Calculated properties

Compound & Space group & Case & Theory & Remark & Result & experiment \\
\hline
Mg₃VO₄ & P2/c, no. 13 & - & r²SCAN+U & without scattering by spins & BTE-calculated LTC along the a axis at room temperature using r2SCAN+U 25.06 W/(m·K); lattice thermal conductivity along the b axis at room temperature (BTE, r2SCAN+U) 19.62 W/(m·K); c-axis lattice thermal conductivity at room temperature from the Boltzmann transport equation with r2SCAN+U 25.80 W/(m·K); maximum directional κ_L at room temperature from the r2SCAN+U phonon Boltzmann transport equation 26.32 W/(m·K); κ_l,avg (300 K, isotopically pure, BTE, r²SCAN+U) 24.25 W/(m·K) & - \\
BiO2 & C2/c & temperature: 300 & Boltzmann equation in PET-MAD, on a structure that the potential relaxed and DFT didn't & - & proportion of lattice thermal conductivity due to interband phonon tunnelling at room temperature (Boltzmann transport, machine-learned interatomic potential) 5.93 %; proportion of heat-carrying phonon scattering due to 4-phonon interactions at room temperature (Peierls-Boltzmann equation, machine-learning force field) 7.6 %; phonon mean free path at 50% cumulative lattice thermal conductivity at room temperature (BTE, machine-learning potential) 17.1 nm; BTE-calculated a-axis lattice thermal conductivity κ_L at room temperature using a machine learning potential (MLP) 5.03 W/(m·K); lattice thermal conductivity along the b axis at room temperature from the Boltzmann transport equation with a machine-learning potential 4.09 W/(m·K); c-axis lattice thermal conductivity at room temperature from the Boltzmann transport equation with a machine-learned potential 5.25 W/(m·K) & - \\
Pt6SbAsTe2 & R3m & spin-orbit: if heavy & the Boltzmann equation for a metal (on r²SCAN's electron-phonon coupling, with PBEsol's spin-orbit correction) & - & ρ_ph(300 K) from r2SCAN with any SOC correction 23.37 uOhm cm; r2SCAN electron-phonon resistivity at room temperature in the lowest-resistivity direction, including any SOC correction 16.59 uOhm cm; maximum-to-minimum directional resistivity ratio from r2SCAN with any spin-orbit coupling correction 7.70; electronic mean free path ℓ at room temperature from r²SCAN, with any spin–orbit coupling correction included 7.9 nm; Drude momentum relaxation time of electrons at room temperature in r2SCAN, with any spin-orbit coupling correction included 12.2 fs; r2SCAN resistivity of a square wire of width 8 nm at room temperature, including any spin-orbit correction 28.2 uOhm cm & - \\
TlSbO₂ & Cc, no. 9 & - & DFT (r2SCAN) & - & average volume per atom 21.4 Å³/atom & - \\
GaP & Pnnm & - & DFT (r2SCAN) & - & shear modulus G 52 GPa; E-modulus 129 GPa & GaP (F-43m): shear modulus 55.3 GPa (isotropic average of measured elastic constants), Young's modulus 140 GPa \\
Al₄SiTe₄ & I4̄, no. 82 & - & HSEsol & - & high-frequency relative permittivity 7.93; lowest optical phonon frequency at Γ 77 cm⁻¹; maximum zone-center phonon frequency with LO-TO splitting 453 cm⁻¹ & - \\
(OF₃)(PF₆) & P6₃, no. 173 & - & r²SCAN+rVV10 & - & average volume per atom 11.8 Å³/atom & - \\
Ti₃Fe₄SiTe₂ & P3m1, no. 156 & (101̄3)-oriented surface, NSP calculation & r²SCAN+rVV10 & may be polar & γ_surf 2.29 J/m² & - \\
YTiRuO6 & C2/m & - & DFT (r2SCAN) & - & ΔE_f -2.65 eV atom⁻¹ & - \\
NdRhGe₃ & I4mm, no. 107 & - & DFT (r2SCAN) & - & average volume per atom 19.4 Å³/atom & - \\
Na3W2O7 & P21/c & - & r²SCAN+rVV10 & - & 633 nm reflectivity contrast between light polarizations 1 points & - \\
Cu₆AlTa₇O₂₂ & R3̄, no. 148 & - & r²SCAN+U & - & shear modulus G 56 GPa; E-modulus 156 GPa & - \\